DFT results

Experiment gives BN (P-6m2) an optical gap of 5.83 eV (film, 1 layer, UV-vis absorption). LDA gives a freestanding sheet of BN in #187 (3-layer) a theoretical bandgap of 4.28 eV.

Experiment gives Ca4Bi2O (I4/mmm) a = 4.719 Å. GGA-PBEsol gives Ca₄Bi₂O in #139 a length of lattice vector a of 4.695 Å, a cell length c of 16.35 Å, a theoretical density of 5.474 g/cm^3, a mean nearest-neighbor separation of 2.684 Å and a minimum interatomic distance of 2.348 Å.

Measurements on Ir (Fm-3m) find a vacancy formation energy of 1.97 eV. r²SCAN predicts that a neutral iridium vacancy (VIr) in Ir (27-atom supercell, referenced to the pure elements) (remark: doubtful) has an E_form of 2.18 eV.

B3LYP gives a neutral hydrogen interstitial defect (Hᵢ) in TiSn₃O₈ in #65 (periodic cell with 24 atoms) a theoretical widest DOS gap near the Fermi level EF of 3.537 eV and a theoretical HOMO-LUMO energy gap ΔEHL of 0.000 eV.

GGA-PBE predicts that a sulfur dopant on a carbon site (SC) in Si₄CGe₃ in #38 (substituted fraction x = 1/4) has a substitution energy of -2.87 eV.

GGA-PBEsol predicts that a neutral Se-on-Hg antisite in MgHgSe2 in P3m1 (36-atom cell, from the pure elements) (remark: doubtful: it includes the strain energy of another functional's geometry) has an E_form of 2.06 eV.

r²SCAN predicts that Mo4SSeTe6 in Pm (remark: doubtful: it includes the strain energy of another functional's geometry) has a ΔEf of -0.35 eV per atom.

GGA-PBEsol predicts that the ZnSnAsSb(112̄0) surface in #160 (6.4 Å thick) has a surface energy per unit area of 0.56 J m-2.

AM05 predicts that a fluorine dopant on an oxygen site (FO) in antiperovskite Li₃OCl (substituted fraction x = 1/8) (remark: doubtful: the moment doesn't fit the electron count, so bands are partly filled on this k-mesh) has a total spin moment ms of the cell of 0.628 μB and a maximum local spin moment of 0.010 μB.

In the lab, ZnO (P63mc) shows a = 3.252, c = 5.203 Å. GGA-PBEsol gives ZnO a length of lattice vector a of 3.231 Å and a cell length c of 5.215 Å.

GGA-PBEsol predicts that In₃GaAs₂Sb₂ in #156 has a length of lattice vector a of 4.378 Å and a cell length c of 14.45 Å.

optB88-vdW predicts that MoSSe in #44 (remark: doubtful) has an average electron effective mass of 0.57 m_0.

GGA-PBEsol gives a freestanding sheet of TiSnSe₄ a work function Φ of 5.85 eV.

GGA-PBEsol predicts that Si₄C₂SnGe in #6 has a volume of 16.6 A^3/atom.

GGA-PBEsol predicts that the YRu₂Si₂(100) surface in #139 (4.1 Å thick) has a mean nearest-neighbor separation of 2.461 Å, a z_max − z_min of the slab's atomic positions of 2.211 Å and a minimum interatomic distance of 2.343 Å.

GGA-PBEsol gives a neutral hydrogen interstitial defect (Hᵢ) in InAl₃N₄ in #8 (32-atom supercell, referenced to the pure elements) an E_form of 2.19 eV.

GGA-PBE predicts that Se substituting for N in Si2N2O in Cmc21 (1 in 12) has a length of lattice vector a of 9.208 Å, a length of lattice vector b of 5.537 Å, a cell length c of 4.950 Å, an avg. dopant–NN distance (3 neighbors) of 2.346 Å and a relative change in mean atomic volume of 3.409 %.

r²SCAN predicts that Sn₂GeSiO₈ in #5 (remark: doubtful: two programs disagree under PBEsol) has a length of lattice vector a of 7.124 Å and a length of lattice vector b of 7.115 Å.

PBE+D3(BJ) predicts that RbMgCl₃ in #194 has a ΔEf of -2.08 eV per atom.

r2SCAN+rVV10 predicts that a freestanding sheet of WSeTe in #160 (1 layer thick) (remark: doubtful) has an electron affinity of 3.93 eV.

r²SCAN gives Pb₆SeS₂Te₃ in #8 a volume of 31.4 A^3/atom.

r²SCAN predicts that a neutral nitrogen vacancy defect (VN) (next to 6 Zr) in Hf₂Zr₂CN₃ in #166 (periodic cell with 32 atoms) has an electronic density of states near the Fermi level (within about 0.4 eV) of 0.268 states/eV per atom.

When MgZnO2 (alloy, P63mc) is measured, the band gap is 4.5 eV (film). HSE06@PBE gives the (11-20) surface of MgZnO2 in R3m (9.7 Å film) a theoretical bandgap of 3.64 eV.

GGA-PBEsol predicts that a neutral mercury self-interstitial (Hgᵢ) in CdHg₂Zn₂Te₅ in #44 (30-atom supercell, referenced to the pure elements) has an E_form of 1.44 eV.